DFT results

rock-salt yttrium nitride (Fm-3m, #225) | hybrid DFT (HSE06) | theoretical smallest direct gap 1.598 eV; vs measured: smallest direct gap = 1.45 eV (powder, optical absorption edge)
HfSnO4 (P-4m2, #115) | PBE0@PBE | theoretical smallest direct gap 4.102 eV
smithsonite (ZnCO3) (R-3c) | HSE06@PBE | theoretical smallest direct gap 6.843 eV
Hf2GeTiO8 (P-42m, #111) | DFT (PBEsol) | theoretical smallest direct gap 2.875 eV
GeSiN2O (P21, #4) | HSEsol | theoretical smallest direct gap 5.173 eV
aluminum hydride (Pnnm, #58), -1% axial strain in the [100] direction | HSE06@PBE | theoretical smallest direct gap 4.497 eV; vs measured: unstrained AlH3 (R-3c): optical gap = 3.72 eV (powder, UV-vis diffuse reflectance absorption edge)
Hf3Ge3N8 (R-3m) | HSE06+D3(BJ) | theoretical smallest direct gap 0.575 eV
WMo3S4Se4 (P3m1), +3% uniaxial strain along [11-20] | vdW-DF | theoretical smallest direct gap 0.920 eV
BeSnAs2 (R3m, #160) | r2SCAN+rVV10 | theoretical smallest direct gap 0.520 eV
GaAl2N3 (Cm, #8), +2% axial strain in the [100] direction | HSE06@PBE | theoretical smallest direct gap 4.314 eV; vs measured: GaAl2N3 (alloy, P63mc): band gap = 4.87 eV (film, optical transmittance and reflectance)
Hg4GeS6 (Cc, #9), +1.5% isotropic strain within the (001) plane | HSE06@PBE | theoretical smallest direct gap 1.097 eV
NaFeN (P63mc, #186), +1% isotropic strain within the (10-10) plane | hybrid DFT (HSE06) | theoretical smallest direct gap 1.345 eV
ScTlAs2 (P3m1, #156), external pressure of 4 GPa | DFT (LDA) | theoretical smallest direct gap 0.572 eV
MoSSe (P-6m2, #187), +2% isotropic strain within the (0001) plane | DFT (LDA) | theoretical smallest direct gap 0.724 eV
MgGeO2 (P4/nmm) | rev-vdW-DF2 | theoretical smallest direct gap 0.943 eV
cubic barium zirconate | DFT (PBEsol) | theoretical smallest direct gap 3.351 eV; vs measured: smallest direct gap = 4.89 eV (cubic perovskite, UV-visible transmittance)
6H-zinc sulfide | optB86b-vdW | theoretical smallest direct gap 1.980 eV; vs measured: band gap = 3.84 eV (6H)
MgZn3O4 (Pm, #6) | PBE0@PBE | theoretical smallest direct gap 3.681 eV; vs measured: Mg0.25Zn0.75O (alloy, wurtzite, P63mc): band gap = 3.8 eV (film, 300 K, optical absorption)
LaLuGa2O6 (P4/mmm) | DFT (PBEsol) | theoretical smallest direct gap 3.507 eV
Sn4Ge4Te9S3 (P1, #1), -3% axial strain in the [100] direction | HSE06@PBE | theoretical smallest direct gap 0.763 eV
SiGe7 (P-43m, #215), (111) biaxial strain, ε∥ = +1.6%, ε⊥ = 0 | hybrid DFT (HSE06) (remark: doubtful: the step to a band edge, which was taken from another method's bands, may not hold here) | theoretical smallest direct gap 0.555 eV
indium monofluoride (Fm-3m, #225) | hybrid DFT (HSE06) | theoretical smallest direct gap 1.458 eV
Ga6AsN5 (P31m, #157), +0.8% isotropic strain within the (0001) plane | DFT (PBE) | theoretical smallest direct gap 0.785 eV
hafnium titanate (I41md, #109) | hybrid DFT (HSE06) | theoretical smallest direct gap 4.092 eV